[PET-OMat-S (machine-learned potential)] GeNiPdSi (P4mm, no. 99), -0.8% (100) biaxial strain: volume = 13.9 Å3/atom
[PET-OMat-S (machine-learned potential)] GaInNi4Zn2 (Pmmm, no. 47): volume = 13.0 Å3/atom
[PET-OMat-S (machine-learned potential)] N2Zr3 (R-3c, no. 167): volume = 14.5 Å3/atom
[PET-MAD-S 1.6 (machine-learned potential)] Sn3Ge5Si4 (P3m1): volume = 24.8 Å3/atom
[HSE06@PBE] C2K2Pd (P-3m1, no. 164), in the Rb2PdC2 lattice: calculated VBM–CBM gap = 2.20 eV; vs experimental value: C2K2Pd (P-3m1): optical gap 2.55 eV (at the absorption edge's inflection point, at an unstated temperature, by diffuse reflectance, on a powder)
[PBEsol] Zn2SeTe (P3m1): calculated VBM–CBM gap = 0.50 eV; vs experimental value: ZnSe0.5Te0.5 (alloy, F-43m): band gap 2.3 eV
[PBE0] Ca3NSb (Pm-3m, no. 221): calculated Eg (direct) = 1.863 eV
[PBE] FePtGe2 (P21): volume = 15.0 Å3/atom